monoclinic Ga2Si2O7 in C2/m was studied in SevenNet-l3i5 (machine-learned potential), where its V/N equals 10.7 Å³/atom.

Experimentally, unstrained TiSi2 (Fddd) has a volume of 14.14 Å³/atom (diffraction). Within DFT (LDA), hexagonal C40 titanium disilicide (+1% biaxial strain parallel to (10-10)) is found to have a V/N of 13.8 Å³/atom.

Within DFT (r2SCAN), monoclinic titanium tin platinum sulfide TiSnPt2S8 in C2/m (ε_[001] = +1.6%, uniaxial) is found to have a V/N of 21.3 Å³/atom.

trigonal hafnium tantalum tin telluride HfTaSnTe6 in P3m1 was studied in r2SCAN+D3(BJ), where its V/N equals 30.2 Å³/atom.

Within r2SCAN+D3(BJ), trigonal titanium vanadium indium boride TiV3In2B2 in P3m1 is found to have a V/N of 14.2 Å³/atom.

Within PET-OMat-S (machine-learned potential), cubic intermetallic RuPt3 in Pm-3m is found to have a V/N of 15.2 Å³/atom.

Experiment gives unstrained CuAs2O4 (P42/mbc) a volume of 14.65 Å³/atom (diffraction). trippkeite (copper(II) metaarsenite) (-0.75% biaxial strain parallel to (110)) was studied in rev-vdW-DF2, where its V/N equals 14.8 Å³/atom.

rhombohedral HgPbSeTe in R3m was studied in DFT-PBEsol, where its V/N equals 36.0 Å³/atom.

tetragonal intermetallic FePd2Ni5 in I4/mmm was studied in DFT-PBEsol, where its V/N equals 11.6 Å³/atom.

Within DFT (r2SCAN), rhombohedral nickel oxide Ni3O8 in R-3 is found to have a V/N of 9.1 Å³/atom.

As measured, unstrained C16H28CuN2O2 (C2/c) has a volume of 9.14 Å³/atom (173 K, diffraction). Within HSE06+D3, monoclinic C16H28CuN2O2 in C2/c (-0.75% biaxial strain parallel to (100)) is found to have a V/N of 8.6 Å³/atom.

rhombohedral intermetallic Pt2AuSn4 in R-3m (+2% biaxial strain parallel to (0001)) was studied in DFT-PBEsol, where its V/N equals 22.3 Å³/atom.